DFT results

compound	space group	system	experimental value	method	remark	average volume per atom [A^3/atom]
ordered Mg₀.₂Zn₀.₈S	R3m, no. 160	-	-	HSE06 hybrid DFT	-	20.5
Nb₂RuNi	P4/mmm, no. 123	-	-	r2SCAN meta-GGA	-	14.9
AlBN2	P-4m2	-	-	DFT-LDA	-	7.9
ordered Ba₀.₅Sr₀.₅ScTe₃	Cm, no. 8	-	-	MACE-MPA-0+D3(BJ) (machine-learned potential)	doubtful: it relaxed to a cell whose proportions differ from the given one's by over 8%	34.7
ordered KTlSe₁.₅S₀.₅	Fmm2, no. 42	-	-	DFT-LDA	-	26.4
CdGa₂Se₂Te₂	C2, no. 5	-	-	DFT (PBEsol)	-	28.4
AgHg₂AlTe₄	I4̄2m, no. 121	at 3 GPa	-	HSE06 hybrid DFT	-	31.1
ordered TiPtGe₀.₅Si₀.₅	R3m, no. 160	biaxially strained by -3% in the (0001) plane	-	r2SCAN meta-GGA	-	16.6
ordered Hg₀.₂₅Zn₀.₇₅S	P4̄3m, no. 215	-	-	B3LYP+SOC	-	22.2
Ti₃Mo	Cmmm, no. 65	-	-	r²SCAN+D3(BJ)-ATM	-	16.3
Mg₄CoPt₃Sb₄	P4̄3m, no. 215	-	-	HISS	-	19.8
CaBi2TiO6	R3	-	-	r²SCAN+D3(BJ)-ATM	-	13.9
Ga₂Y₃N₅	R3m, no. 160	-	-	MACE-MPA-0 (machine-learned potential)	-	16.0
CSe₂	Cmce, no. 64	-	-	r²SCAN+D3(BJ)	doubtful: two programs disagree under rVV10	28.9
ordered PbS₀.₄Se₀.₄Te₀.₂	R3m, no. 160	under uniaxial strain of -1% in the [0001] direction	-	r2SCAN meta-GGA	-	29.2
NbWVO₉	P3m1, no. 156	-	-	r2SCAN meta-GGA	-	13.9
Pd₄NiAu	P4/mmm, no. 123	-	-	EAM (force field)	-	14.6
ordered In₀.₅Ga₀.₅Sb₀.₂₅As₀.₇₅	P4mm, no. 99	-	-	HSE06 hybrid DFT	-	22.6
Sn2GeSi	P3m1	-0.75% biaxial strain in the (11-20) plane	-	mBEEF	-	27.6
SrSiAs₂	I4̄2d, no. 122	-	-	PET-MAD-S 1.6+D3(BJ) (machine-learned potential)	-	24.9
LiAg₂SbS₄	I4̄, no. 82	under uniaxial strain of +0.5% in the [110] direction	-	r2SCAN meta-GGA	-	23.3
TaPt₂	Cmcm, no. 63	under uniaxial strain of +1.5% in the [100] direction	unstrained TaPt2 (Cmcm): volume 15.90 Å³/atom (diffraction)	AM05	-	15.8
Sc₂GeO₅	Cmc2₁, no. 36	-	Sc2GeO5 (C2/c): volume 12.69 Å³/atom (diffraction)	HSE06 hybrid DFT	-	12.1
CaMg₂S₃	Immm, no. 71	-	-	MS-B86bl	-	20.0
Ca₂PtAu	Amm2, no. 38	-	-	BEEF-vdW	-	25.1
chalcopyrite CuGaS₂	-	-	volume 18.72 Å³/atom (diffraction)	r2SCAN meta-GGA	-	18.6
SrLa₂O₄	Fd3̄m, no. 227	-	-	r2SCAN meta-GGA	-	19.6
Be₃Zn₃S₅Se	P3m1, no. 156	biaxially strained by +1% in the (0001) plane	-	PET-MAD-S 1.6 (machine-learned potential)	-	17.7
CsPbCO₃F	P6̄m2, no. 187	biaxially strained by +0.5% in the (0001) plane	unstrained CsPbCO3F (P-6m2): volume 18.35 Å³/atom (293 K, diffraction)	HSE06 hybrid DFT	-	18.5
NiTaP₂	P6₃/mmc, no. 194	-	-	r²SCAN+rVV10	-	13.9
N₂S₃O₂	C2/c, no. 15	at 8 GPa	-	r²SCAN+D3(BJ)	-	13.0
SbNO	Cc, no. 9	-	-	DFT (PBEsol)	-	20.2